DFT results

When GaAlNAs (P3m1) is calculated with DFT-PBEsol, the DOS near EF (about ±0.2 eV) is 0.150 states/eV per atom.
We ran DFT (LDA) on the (110) surface plane of MoN (I4/mmm) (8.0 Å thick) and found that its theoretical band-gap energy is 0.00 eV. In the lab, bulk MoN (phase not stated) shows a band gap of 0 eV (a metal, no gap).
We ran DFT-r2SCAN on a 2D sheet of Sn3H (outermost H replaced by F) (remark: doubtful: the k-points may have missed a band edge, or a crossing of bands) and found that its electron affinity (EA) is 7.01 eV.
We ran HSE06@PBE on Zn3S2Se (Imm2) and found that its theoretical band-gap energy is 2.93 eV.
When the (11-20) surface of MgSiN2 (P3m1) (7.7 Å film) is calculated with DFT-PBEsol, the mean distance to the closest neighbouring atom is 1.771 Å, the film thickness measured between the outermost atomic centers is 6.781 Å and the minimum interatomic distance is 1.632 Å.
When a 2D sheet of alpha-SnO (3 layers thick) is calculated with DFT (LDA), the electron affinity (EA) is 4.02 eV. When SnO (P4/nmm) is measured, the electron affinity is 3.8 eV (printed film about 4 nm thick, UPS).
When CoNi3Si4 (Pm) is calculated with PET-OMat-S (machine-learned potential), the E_form is -0.50 eV/atom.
We ran DFT-PBEsol on the (10-10) surface plane of In3AsSb2 (P-3m1) (7.1 Å thick) (remark: doubtful) and found that its DOS near EF (about ±0.2 eV) is 0.376 states/eV per atom.
When La2LuScO6 (Pm) is calculated with DFT-PBEsol, the volumetric mass density is 6.172 g/cm³, the mean distance to the closest neighbouring atom is 2.128 Å, the lattice constant a is 6.225 Å, the unit cell dimension b is 4.010 Å, the cell length c is 6.621 Å and the conventional unit cell angle β is 104.8 °.
We ran rev-vdW-DF2 on a 2D sheet of α-SnSe (Pnma) (layer count 1) and found that its ionization potential (IP) is 4.49 eV. Experiment gives SnSe (orthorhombic (GeS-type, Pnma)) an ionisation energy of 4.92 eV ((100) face, XPS secondary cut-off).
When the (110) surface plane of CoNiAl2 (P4/mmm) (8.2 Å thick) is calculated with DFT-PBE, the surface energy σ is 1.75 J/m^2.
When Al2GaP2As (Imm2) is calculated with PBE0@PBE, the theoretical band-gap energy is 2.78 eV.
When Y_{Li}^{0} (site 3 of 4) in Li6LaYBi4 (P2/m) (supercell size: 24 atoms, reference: pure elements) is calculated with MACE-MPA-0 (machine-learned potential), the formation energy is 0.15 eV.
We ran SevenNet-0 (machine-learned potential) on Al4BAs5 (Imm2) and found that its E_form is -0.30 eV/atom.
When the (010) surface plane of Hf4ZrN5 (Immm) (4.5 Å thick) is calculated with DFT-r2SCAN, the mean distance to the closest neighbouring atom is 2.205 Å, the film thickness measured between the outermost atomic centers is 2.471 Å and the minimum interatomic distance is 2.157 Å.
We ran DFT-r2SCAN on Al2Ga4PN5 (P1) and found that its theoretical band-gap energy is 1.92 eV.